Calculated properties

formula	space group	system	theory	remark	result	experimental value
IrN2	P21/c	C substituting for N (site 2 of 2), 1 in 24	DFT-HSE06	-	calculated largest energy gap near the Fermi level 0.643 eV; calculated energy gap between occupied and unoccupied states 0.000 eV	-
In3Ga4AlN8	R3m	Hg substituting for In (site 2 of 3), 1 in 9	DFT-HSE06	doubtful	calculated largest energy gap near the Fermi level 1.024 eV; net spin magnetization integrated over the cell 0.000 Bohr magnetons; largest on-site spin moment 0.000 Bohr magnetons	-
beta-InSe	-	substitutional tellurium on the indium site (TeIn), 1-in-16 replacement	r2SCAN0	-	calculated largest energy gap near the Fermi level 1.905 eV; calculated energy gap between occupied and unoccupied states 1.905 eV; net spin magnetization integrated over the cell 1 Bohr magnetons; largest on-site spin moment 0.361 Bohr magnetons	undoped InSe (P63/mmc): band gap = 1.34 eV (12 K, photoluminescence)
Y6TaNbO14	C2/m	neutral O vacancy (site 4 of 5), 44-atom cell	DFT-HSE06	-	calculated largest energy gap near the Fermi level 2.418 eV; largest on-site spin moment 0.525 Bohr magnetons	-